- V12MnGe3 [Pmmm]: r2SCAN largest atom-resolved magnetic moment 2.10 μB, volume magnetization μ_0M 0.05 T, absolute spin polarisation at the Fermi level 20 %, energetic preference for ferromagnetism over the lowest-lying alternative ordering 11 meV per magnetic atom
- Fe5Co3 [Im-3m, No. 229]: r2SCAN largest atom-resolved magnetic moment 2.96 μB, volume magnetization μ_0M 2.43 T, absolute spin polarisation at the Fermi level 9 %, energetic preference for ferromagnetism over the lowest-lying alternative ordering 219 meV per magnetic atom
- MnBO3 [C2/c]: r2SCAN+U largest atom-resolved magnetic moment 3.41 μB, volume magnetization μ_0M 1.02 T, energetic preference for ferromagnetism over the lowest-lying alternative ordering 8 meV per magnetic atom
- Y3VO6 [Ia-3]: r2SCAN+U (remark: the magnetic order is undecided) largest atom-resolved magnetic moment 1.62 μB, volume magnetization μ_0M 0.17 T, energetic preference for ferromagnetism over the lowest-lying alternative ordering 0.0 meV per magnetic atom
- Ho8Cr7TaO32 [I-42m, No. 121]: r2SCAN+U (remark: 4f moments left out) largest atom-resolved magnetic moment 0.81 μB, volume magnetization μ_0M 0.13 T, energetic preference for ferromagnetism over the lowest-lying alternative ordering 4 meV per magnetic atom
- Cs15SrTa8I48 [C2, No. 5]: r2SCAN+rVV10 (remark: the magnetic order is undecided) largest atom-resolved magnetic moment 0.94 μB, volume magnetization μ_0M 0.03 T, absolute spin polarisation at the Fermi level 100 %, energetic preference for ferromagnetism over the lowest-lying alternative ordering 2 meV per magnetic atom
- MnSiO3 [C2/c]: r2SCAN largest atom-resolved magnetic moment 4.19 μB, volume magnetization μ_0M 0.00 T, energetic preference for ferromagnetism over the lowest-lying alternative ordering -28 meV per magnetic atom
- Cs2Gd6N2Te7 [C2/m, No. 12]: r2SCAN+rVV10 (remark: the magnetic order is undecided) largest atom-resolved magnetic moment 6.91 μB, volume magnetization μ_0M 0.00 T, energetic preference for ferromagnetism over the lowest-lying alternative ordering -2 meV per magnetic atom
- CaCu2O3 [Pmmn, No. 59]: r2SCAN+rVV10 largest atom-resolved magnetic moment 0.51 μB, volume magnetization μ_0M 0.00 T, energetic preference for ferromagnetism over the lowest-lying alternative ordering -102 meV per magnetic atom; vs measured: ordered moment = 0.2 μB (for Cu)
- Gd3Tl5 [Cmcm, No. 63]: r2SCAN largest atom-resolved magnetic moment 7.25 μB, volume magnetization μ_0M 0.00 T, absolute spin polarisation at the Fermi level 0.00 %, energetic preference for ferromagnetism over the lowest-lying alternative ordering -26 meV per magnetic atom
- MnFe14Co [Cmmm, No. 65]: r2SCAN largest atom-resolved magnetic moment 3.37 μB, volume magnetization μ_0M 2.62 T, absolute spin polarisation at the Fermi level 58 %, energetic preference for ferromagnetism over the lowest-lying alternative ordering 10 meV per magnetic atom
- CeCu4Al2 [I4/mmm]: r2SCAN largest atom-resolved magnetic moment 0.72 μB, volume magnetization μ_0M 0.00 T, absolute spin polarisation at the Fermi level 0.00 %
- MnTe2 [Pnnm]: r2SCAN largest atom-resolved magnetic moment 4.34 μB, volume magnetization μ_0M 0.00 T, absolute spin polarisation at the Fermi level 0.00 %, energetic preference for ferromagnetism over the lowest-lying alternative ordering -104 meV per magnetic atom; vs measured: MnTe2 (cubic, Pa-3): ordered moment = 5 μB (for Mn, 4.2 K)
- Ti3SnC [Pm-3m]: r2SCAN largest atom-resolved magnetic moment 0.42 μB, volume magnetization μ_0M 0.00 T, absolute spin polarisation at the Fermi level 0.00 %, energetic preference for ferromagnetism over the lowest-lying alternative ordering -14 meV per magnetic atom
- calcite-type CrBO3: r2SCAN largest atom-resolved magnetic moment 2.44 μB, volume magnetization μ_0M 0.00 T, energetic preference for ferromagnetism over the lowest-lying alternative ordering -3 meV per magnetic atom
- GdLuI6 [R3, No. 146]: r2SCAN+rVV10 (remark: the magnetic order is undecided) largest atom-resolved magnetic moment 7.01 μB, volume magnetization μ_0M 0.24 T, energetic preference for ferromagnetism over the lowest-lying alternative ordering 0.0 meV per magnetic atom
- CrBe4Al [P-3m1, No. 164]: r2SCAN largest atom-resolved magnetic moment 2.39 μB, volume magnetization μ_0M 0.00 T, absolute spin polarisation at the Fermi level 0.00 %, energetic preference for ferromagnetism over the lowest-lying alternative ordering -173 meV per magnetic atom
- U3Fe6Ge2 [Im-3m, No. 229]: r2SCAN largest atom-resolved magnetic moment 2.42 μB, volume magnetization μ_0M 0.31 T, absolute spin polarisation at the Fermi level 54 %
- inverse trirutile Mn2TeO6 [P4_2/mnm, No. 136]: r2SCAN+rVV10 largest atom-resolved magnetic moment 3.31 μB, volume magnetization μ_0M 0.00 T, energetic preference for ferromagnetism over the lowest-lying alternative ordering -36 meV per magnetic atom
- BiVSb14Te24 [Cm, No. 8]: r2SCAN+rVV10 (remark: the magnetic order is undecided) largest atom-resolved magnetic moment 2.37 μB, volume magnetization μ_0M 0.02 T, absolute spin polarisation at the Fermi level 70 %, energetic preference for ferromagnetism over the lowest-lying alternative ordering 3 meV per magnetic atom
- Sr5Tl3 [I4/mcm, No. 140]: r2SCAN largest atom-resolved magnetic moment 0.20 μB, volume magnetization μ_0M 0.00 T, absolute spin polarisation at the Fermi level 0.00 %, energetic preference for ferromagnetism over the lowest-lying alternative ordering -16 meV per magnetic atom
- ordered Fe3Ga0.5Al0.5 [Cmmm, No. 65]: r2SCAN largest atom-resolved magnetic moment 2.59 μB, volume magnetization μ_0M 1.75 T, absolute spin polarisation at the Fermi level 49 %, energetic preference for ferromagnetism over the lowest-lying alternative ordering 44 meV per magnetic atom
- ZnZrB4C16N16 [P-3m1]: r2SCAN+rVV10 (remark: the magnetic order is undecided) largest atom-resolved magnetic moment 0.44 μB, volume magnetization μ_0M 0.04 T, absolute spin polarisation at the Fermi level 100 %
- Zn8CrTa15N32 [P1]: r2SCAN (remark: the magnetic order is undecided) largest atom-resolved magnetic moment 0.89 μB, volume magnetization μ_0M 0.02 T, energetic preference for ferromagnetism over the lowest-lying alternative ordering 0.0 meV per magnetic atom